Calculated properties

HSE06+D3 run on AgAuN4Te2 [P-1], -0.75% uniaxial strain along [010] finished: calculated band gap = 0.68 eV
optB88-vdW run on MoP [P-6m2], +2.4% shear strain between [11-20] and [0001] finished: lowest optical phonon at the zone centre (negative if imaginary) = 364.3 cm⁻¹
rSCAN run on tetragonal BaNbNiAs2 [I-4m2] finished: density of states within about 0.2 eV of the Fermi level = 0.728 states/eV per atom
PBEsol run on trigonal Zr5TiN6 [P-3m1] finished: bulk modulus = 271 GPa
PBEsol run on rhombohedral Au2Ag3 [R-3m] finished: bulk modulus = 143 GPa
PBEsol run on tetragonal WPt2Ni [I4/mmm] finished: resistivity times mean free path, ρλ (mean over directions) = 11.42 10⁻¹⁶ Ω m², resistivity times mean free path, ρλ (in the basal plane) = 9.606 10⁻¹⁶ Ω m², resistivity times mean free path, ρλ (along c) = 18.38 10⁻¹⁶ Ω m², Poisson's ratio (Hill average) = 0.315, longitudinal speed of sound in a polycrystal = 5.037 km/s, transverse speed of sound in a polycrystal = 2.616 km/s
PBEsol+SOC run on Fe2CoSn3 [Cmmm] (remark: doubtful: the result may owe much to the strain of another method's geometry) finished: net moment = 0.73 μB per atom
PBEsol run on tetragonal ordered Ba0.5Sr1.5Zn [P4mm] finished: lowest optical phonon at the zone centre (negative if imaginary) = 32.57 cm⁻¹, resistivity from phonons at 300 K (in the basal plane) = 31.65 μΩ cm, resistivity from phonons at 300 K (along c) = 50.55 μΩ cm, electron-phonon coupling constant λ = 0.315, electrons' mean free path at 300 K = 6.437 nm
PBEsol run on monoclinic ScSb2S4Br [C2/m] (remark: doubtful: it relaxed to a cell whose proportions differ from the given one's by over 8%; without LO-TO splitting) finished: top optical phonon = 301 cm⁻¹
PET-MAD-S 1.6 (machine-learned potential) run on tetragonal ordered Hf0.5Zr0.5MoSi [I4mm] finished: lowest optical phonon at the zone centre (negative if imaginary) = 112.1 cm⁻¹
r²SCAN run on Sr2AuO2I [R-3m] finished: volume = 24.9 Å³ per atom
GW (G₀W₀@r2SCAN) run on SrTe [P63/mmc] finished: calculated smallest direct gap = 3.609 eV [experiment: SrTe (Fm-3m): smallest direct gap 3.6 eV (optical spectroscopy)]
PBEsol run on NaK2Br3 [I4/mmm] finished: elastic Debye temperature = 181.6 K
r2SCAN+D3(BJ) run on 4H-tin disulfide [P6_3mc], +2% biaxial strain in the (0001) plane finished: energy relative to the unstrained cell = 8.729 meV/atom, mean in-plane stress, positive in tension = 3.002 GPa
r2SCAN+D3(BJ) run on kawazulite (Bi2Te2Se), +3% uniaxial strain along [1-100] finished: energy relative to the unstrained cell = 5.240 meV/atom, uniaxial stress, positive in tension = 1.716 GPa
HSE06 run on GeSi5 [Imm2], on the lattice of SnSi5 finished: calculated band gap = 1.23 eV